Simulation summary

monoclinic Al₂InP₃ in Cc, monoclinic; HSE06 hybrid DFT; volume 22 Å³/atom
CuCr2O4 in Fd-3m, Ni substituting for Cr, 12.5% Ni; DFT (PBEsol); density of states within about 0.4 eV of the Fermi level 0.566 states/eV per atom; spin polarisation near the Fermi level 93.85 %; net spin moment of the cell 18 μB; largest spin moment on one atom 2.274 μB
tetragonal IrMo in P4/mmm, tetragonal, (110) facet, t_film = 5.8 Å; SCAN+rVV10; work function 4.8 eV
NiGeO3 in R-3, (0001) surface, 4.5 Å film; r2SCAN meta-GGA; ionization potential 5.7 eV
orthorhombic Ga₂Ca₃Ge₂ in Immm, orthorhombic; DFT (PBEsol); volume 23 Å³/atom
CdSe in Fm-3m, Zr substituting for Cd, 1 in 27; r2SCAN meta-GGA; substitution energy -2.2 eV
Li6Ba4TaNbN8 in C2; LAK (remark: doubtful: it includes the strain energy of another functional's geometry); formation energy -1.0 eV/atom
monoclinic Al₂Pd₈Sb in C2/m, monoclinic, (100) facet, t_film = 6.6 Å; HSE06 hybrid DFT; work function 4.5 eV
tetragonal RhSrGeSi₂ in I4mm, tetragonal; HSE12; density of states within about 0.4 eV of the Fermi level 0.309 states/eV per atom
tetragonal BiSrCs in P4/nmm, tetragonal, (100) facet, t_film = 11.4 Å; HSE06 hybrid DFT; calculated smallest direct gap 1.208 eV
tetragonal SrRbSb in P4/nmm, tetragonal; LAK; calculated band gap 1.7 eV
USb2 in P4/nmm; DFT-LDA; density of states within about 0.4 eV of the Fermi level 2.241 states/eV per atom; largest spin moment on one atom 1.717 μB [expt.: ordered moment 1.9 μB (single crystal, for U, elastic neutron scattering)]
monoclinic Pt₃SeS₅ in Cm, monoclinic, isolated sheet, 2 monolayers; HSE06+D3 (remark: doubtful); ionization potential 5.9 eV
Mg4Zn3 in R-3, neutral Zn vacancy, 28-atom cell; DFT (PBEsol); density of states within about 0.4 eV of the Fermi level 0.311 states/eV per atom
MoIr2, (001) film, about 11 Å thick ({0001} on the underlying hexagonal axes), with Co for the outermost Ir; vdW-DF2; work function 4.3 eV
monoclinic Cu₂Ac₂O₅ in C2/m, monoclinic, (001) facet, t_film = 9.8 Å; HISS; work function 2.2 eV
MgCd3Zn2S6, (10-10) film, about 12 Å thick ({11-20} on the underlying hexagonal axes), with O for the outermost S; HSE06 hybrid DFT; ionization potential 6.6 eV
Mo2STe3 in P3m1; r2SCAN+rVV10; calculated gap between filled and empty levels 0.000 eV
monoclinic AlIn₂As₃ in Pm, monoclinic, Fe substituting for Al (site 1 of 2), substituted fraction x = 1/4; DFT (PBEsol); substitution energy 2.2 eV
tetragonal GaCd₂CuTe₄ in I4̄2m, tetragonal; r2SCAN meta-GGA; lattice constant a 6.257 Å; lattice constant c 12.72 Å
hexagonal AuAgK₂Te₂ in P6̄m2, hexagonal; DFT (PBEsol); density of states within about 0.2 eV of the Fermi level 0.029 states/eV per atom; shear modulus (Hill average) 15.57 GPa; Young's modulus (Hill average) 39.75 GPa; elastic constant C11 86.02 GPa; elastic constant C12 46.43 GPa; elastic constant C13 10.56 GPa
tetragonal Ag₂NaCl₃ in I4/mmm, tetragonal, (100) facet, t_film = 3.9 Å; r2SCAN meta-GGA; ionization potential 6.2 eV
tetragonal CrMoW in P4/nmm, tetragonal; r2SCAN meta-GGA; density of states within about 0.2 eV of the Fermi level 0.553 states/eV per atom
Ag2Cu3In in Cm; DFT (PBEsol) (remark: without LO-TO splitting); highest zone-center phonon 210 cm-1